formula & space group & system & experiment & functional & V/N [Å^3/atom] \\
\hline
tetragonal Sc$_{2}$PN & No. 123 & under 4.5 GPa & - & PET-OMat-S (machine-learned potential) & 14.8 \\
BaSrPb & F-43m & - & - & DFT (PBEsol) & 45.8 \\
tetragonal magnesium platinum arsenide MgPt$_{5}$As & No. 123 & - & - & DFT (PBEsol) & 15.6 \\
monoclinic gold cadmium gallium telluride AuCdGaTe$_{3}$ & No. 8 & - & - & DFT (PBEsol) & 31.1 \\
Zr3In2Al & P4/mmm & - & - & PET-OMat-S (machine-learned potential) & 21.2 \\
rhombohedral cadmium cyanamide (CdCN$_{2}$) & No. 166 & (0001) biaxial strain, ε = +0.5% & unstrained CdCN2 (R-3m): volume 13.10 Å³/atom (diffraction) & DFT (PBEsol) & 13.1 \\
tetragonal Mg-Sc-Sn compound Mg$_{2}$ScSn & No. 123 & (001) biaxial strain, ε = +2.4% & - & r2SCAN meta-GGA & 22.4 \\
orthorhombic Li-Cu-Zn compound LiCuZn$_{2}$ & No. 71 & - & - & vdW-DF2 & 14.8 \\